Q: What does PBE+rVV10L give for Ag2Cl6Cu3Na [P31m] (remark: doubtful: it includes the strain energy of another functional's geometry)?
A: The E_form is -0.65 eV atom⁻¹.

Task: estimate the GGA-PBEsol result for the (111) L12 FeNi3 surface [Pm-3m] (slab thickness = 8.2 Å) (remark: doubtful: it includes the strain energy of another functional's geometry).
Answer: E_surf 2.39 J/m²

Q: What does SevenNet-0 (machine-learned potential) give for the (11-20) surface of CoCuSn [P63/mmc] (6.4 Å film)?
A: The E_surf is 0.66 J/m².

Q: What does PBE+D3(BJ) give for Bi2SSeTe [R3m]?
A: The Voigt–Reuss–Hill shear modulus is 24.25 GPa, the aggregate Young's modulus Y (VRH) is 60.27 GPa, the elastic stiffness constant C11 is 87.43 GPa, the elastic stiffness constant C12 is 22.84 GPa and the elastic stiffness constant C13 is 25.37 GPa.

Task: estimate the SevenNet-l3i5 (machine-learned potential) result for C4CaMgO12Sr2 [Pm].
Answer: atomic volume 12.2 Å3/atom

Task: estimate the GGA-PBEsol result for the point defect Sn_Ga in GaInTe2 [I4/mcm] (1 in every 8 substituted) (remark: doubtful).
Answer: substitution energy E_sub 0.80 eV

Task: estimate the GGA-PBEsol result for the (11-20) CdS2Zn surface [R3m] (slab thickness = 5.9 Å).
Answer: conduction band minimum below the vacuum level 3.90 eV

Q: What does HSE06@PBE give for the (001) α-cristobalite silica surface [P41212] (slab thickness = 10.3 Å)?
A: The calculated electronic band gap is 5.71 eV.
Experiment gives bulk SiO2 (phase not stated) a band gap of 9.0 eV (300 K).

Q: What does GGA-PBE give for the (111) face of iron disilicide (FeSi2) [Fm-3m] (slab thickness = 15.6 Å)?
A: The average nearest-neighbor distance is 2.309 Å, the film thickness (nucleus to nucleus) is 13.57 Å and the shortest nearest-neighbor distance is 2.276 Å.

Q: What does GGA-PBEsol give for the (10-10) As3BrCl2Zn6 surface [P31m] (slab thickness = 6.2 Å)?
A: The E_surf is 0.22 J/m².

Task: estimate the HSE06 hybrid DFT result for HfTiSnSiO8 [I-4m2].
Answer: calculated electronic band gap 4.23 eV

Q: What does GGA-PBEsol give for the (100) MoSi4W surface [C2/m] (slab thickness = 11.7 Å)?
A: The E_surf is 2.73 J/m².

Q: What does GGA-PBEsol give for the point defect In_Si (site 1 of 4) in C5GeSi6 [Pmm2] (1 in every 24 substituted)?
A: The near-Fermi-level density of states (DOS, window half-width ≈ 0.4 eV) is 0.064 states/eV per atom.

Task: estimate the GGA-PBEsol result for niobium iron antimonide (NbFeSb) [F-43m].
Answer: a 5.888 Å
Measurements on it find a = 5.95 Å (half-Heusler, ceramic).

Task: estimate the GGA-PBE result for HfO4Sn [P21/m].
Answer: atomic volume 12.0 Å3/atom

Q: What does DFT-LDA give for the (100) Si2TiZr surface [Pmn21] (slab thickness = 7.5 Å)?
A: The near-Fermi-level density of states (DOS, window half-width ≈ 0.2 eV) is 0.573 states/eV per atom.

Task: estimate the r2SCAN meta-GGA result for the (100) C2GeSi3 surface [Imm2] (slab thickness = 4.8 Å).
Answer: work function φ 5.34 eV

Q: What does PBE+D3(BJ) give for a sheet of VSe2 [P-3m1] (2 layers)?
A: The average nearest-neighbor distance is 2.474 Å, the height difference Δz between the highest and lowest atoms is 9.172 Å and the average spacing between neighboring layers is 5.996 Å.

Task: estimate the rev-vdW-DF2 result for the (11-20) surface of PdTeSe [P3m1] (9.8 Å film).
Answer: E_surf 0.82 J/m²

Q: What does GGA-PBE give for the (10-10) surface of Rb2SnF6 [P-3m1] (5.4 Å film)?
A: The average nearest-neighbor distance is 2.219 Å, the film thickness (nucleus to nucleus) is 3.275 Å and the shortest nearest-neighbor distance is 1.996 Å.

Q: What does GGA-PBE give for CGe7Si8 [Pm]?
A: The atomic volume is 20.5 Å3/atom.

Q: What does AM05 give for the (10-10) wurtzite aluminum phosphide surface (slab thickness = 10.0 Å) (remark: doubtful: it includes the strain energy of another functional's geometry)?
A: The E_surf is 0.85 J/m².

Task: estimate the rigid-ion Morse (force field) result for Ba2O9SnSrZr2 [P3m1].
Answer: Voigt–Reuss–Hill shear modulus 97.09 GPa, aggregate Young's modulus Y (VRH) 244.7 GPa, maximum phonon frequency at Γ (simulation cell) 913.7 1/cm and alloy formation enthalpy from the P-3m1 parent compounds Ba2SrZr3O9 and Ba2SrSn3O9 -0.245 meV per atom

Task: estimate the DFT-LDA result for the (001) PdPtS2Se2 surface [P21/c] (slab thickness = 8.4 Å).
Answer: ionization potential (IP) 5.00 eV

Task: estimate the PBE+D3(BJ) result for a two-dimensional crystal of BiS3Sb [Pnma] (layer number N = 1).
Answer: conduction band minimum below the vacuum level 4.34 eV

Q: What does DFT-LDA give for Cs3F2H [Immm] (remark: doubtful)?
A: The harmonic average of the effective mass of holes over crystal directions is 1.432 mₑ.

Q: What does r2SCAN meta-GGA give for the point defect V_Ta⁰ in tantalum digermanide (TaGe2) [P3212] (in the tantalum-rich limit, using a cell of 27 atoms)?
A: The formation energy is 2.33 eV.

Q: What does PET-OMat-S (machine-learned potential) give for Co4CuFe3Mn4Ni4 [I4mm]?
A: The atomic volume is 11.8 Å3/atom.

Task: estimate the DFT-LDA result for GeSi9 [I-4] (remark: doubtful: the k-points may have missed a band edge, or a crossing of bands).
Answer: calculated largest energy gap near the Fermi level 0.574 eV and calculated highest occupied to lowest unoccupied eigenvalue gap 0.574 eV

Task: estimate the GGA-PBE result for a (001) film of NiSi (about 11 Å thick, with Al for the outermost Si).
Answer: near-Fermi-level density of states (DOS, window half-width ≈ 0.2 eV) 0.341 states/eV per atom

Q: What does mBJ give for Be6ZnCdO8 [Imm2]?
A: The average electron effective mass is 0.54 mₑ.

Q: What does GGA-PBEsol give for a thin (0001)-oriented layer of Ag3Au (roughly 10 Å in thickness, outermost Ag sites occupied by Mg) (remark: doubtful)?
A: The near-Fermi-level density of states (DOS, window half-width ≈ 0.2 eV) is 0.302 states/eV per atom.